* CsGaH₄ (F4̄3m): HSE volume 21.1 A^3/atom
* BiSbNb₂O₈ (Cm): HSE volume 14.1 A^3/atom
* Nb₄MoWC₂N₄ (Cm): TM volume 10.7 A^3/atom
* Na₂InGaSe₄ (I4̄): WC volume 28.1 A^3/atom
* PbO (P63/mmc): DFT-LDA volume 16.4 A^3/atom [observed: PbO (P4/nmm): volume 19.88 Å³/atom (300 K, diffraction)]
* Hf₂AlC (R3m): HSE volume 16.6 A^3/atom
* LaOsSi3 (I4mm), -3% biaxial strain in the (001) plane: GGA-PBEsol volume 17.3 A^3/atom
* LaYAl₂ (P4/mmm): rMS-RPBEl volume 25.5 A^3/atom
* Al5N2AsSb2 (R3m): r²SCAN (remark: doubtful: it relaxed to a cell whose proportions differ from the given one's by over 8%) volume 19.5 A^3/atom
* HfRhIrSn (F4̄3m): GGA-PBEsol volume 16.8 A^3/atom
* Rb₂VI₃F (Immm): HSEsol volume 32.8 A^3/atom
* Sr₂ZnBiAs (Cmc2₁): r²SCAN volume 31.1 A^3/atom